DFT results

Within r2SCAN, silicon on the germanium site (next to 3 Ag and 6 Y) in YAgGe (P31m, trigonal) (1 out of 9) (remark: doubtful: it includes the strain energy of another functional's geometry) is found to have a substitution energy of 0.2 eV.

Within PET-OMat-S (machine-learned potential), a neutral Rh-on-Y antisite in YRh2 (Fd-3m) (24-atom cell, Rh-rich) is found to have a formation energy of 0.5 eV.

Within r2SCAN, the (11-20) surface of Ge3Si (R3m) (5.9 Å film, hydrogen-capped) is found to have a calculated band gap of 1.7 eV.

Within PBEsol, a 2D slab of InSbSTe2 (remark: doubtful) is found to have an ionization potential of 5.7 eV.

a (0 1 0)-oriented Hg3Zn2SeTe4 surface (Cm, monoclinic) (t_film = 6.7 Å) was studied in LDA, where its electron affinity equals 4.4 eV.

Within PBEsol, AlB2-type HfB2 is found to have a lattice constant a of 3.127 Å, a lattice constant c of 3.448 Å, a density of 11.38 g/cm³, a mean distance to the nearest neighbour of 2.035 Å and a mean distance from Hf to its 12 nearest neighbours of 2.496 Å. Experimentally, it has a = 3.141, c = 3.47 Å (ZrB2 type, hexagonal, X-ray diffraction) and a density of 11.2 g/cm³ (ceramic, bulk density).

Within rev-vdW-DF2, zinc-blende GaN is found to have a shear modulus (Hill average) of 100.9 GPa, a Young's modulus (Hill average) of 253.4 GPa, an elastic constant C11 of 251.9 GPa, an elastic constant C12 of 133.5 GPa, an elastic constant C44 of 144.1 GPa and a Poisson's ratio (Hill average) of 0.256. When it is measured, the C11 is 285 GPa (4.7 K, picosecond acoustics). When GaN (F-43m) is measured, the Young's modulus is 293 GPa (film, Berkovich nanoindentation), the C12 is 149 GPa (film, 515 nm, 295 K, surface Brillouin scattering) and the C44 is 157.7 GPa (film, 515 nm, 295 K, surface Brillouin scattering). When GaN (P63mc) is measured, the shear modulus is 120 GPa (isotropic average) and the Poisson's ratio is 0.18 (single crystal, 298 K).

SnGeTi2O8 (Pmmm, orthorhombic) was studied in MACE-MPA-0 (machine-learned potential), where its formation energy equals -2.5 eV/atom.

Mo4S2AsTe5 (Cm, monoclinic) (pair in the middle configuration) was studied in r2SCAN (remark: doubtful: the moment doesn't fit the electron count, so bands are partly filled on this k-mesh), where its net spin moment of the cell equals 1.004 μB and its largest spin moment on one atom equals 0.165 μB.

Within PET-OMat-S (machine-learned potential), MnFe2CoNi2 (P2/m, monoclinic) is found to have a bulk modulus of 163 GPa.

Within LDA+SOC, V2W2S7Se (Pm) (remark: doubtful: it includes the strain energy of another functional's geometry) is found to have a formation energy of -1.0 eV/atom.

Y2AlGaO6 (R-3) was studied in PBEsol (remark: doubtful: the cell and its end members may not have kept one structure), where its energy of mixing from YAlO3 and YGaO3 in the R-3c structure equals 3.397 meV/atom.

Within PBEsol, a (0 1 0)-oriented WMoGeSi3 surface (Amm2, orthorhombic) (t_film = 4.6 Å) is found to have a surface energy of 2.3 J/m2.

Within LDA, WMo3Te4SSe3 (Pm, monoclinic) is found to have a hole mass (harmonic mean over directions) of 1.477 m_e.

a (1 1 0)-oriented MnCoPd2 surface (Pmmm, orthorhombic) (t_film = 8.9 Å) was studied in PBE, where its magnetic moment equals 1.6 μB/atom.

Zinc on the aluminum site in La2ScAlO6 (R-3, rhombohedral) (1 out of 4) was studied in PBEsol, where its calculated widest gap near the Fermi level equals 4.023 eV and its calculated gap between filled and empty levels equals 0.000 eV.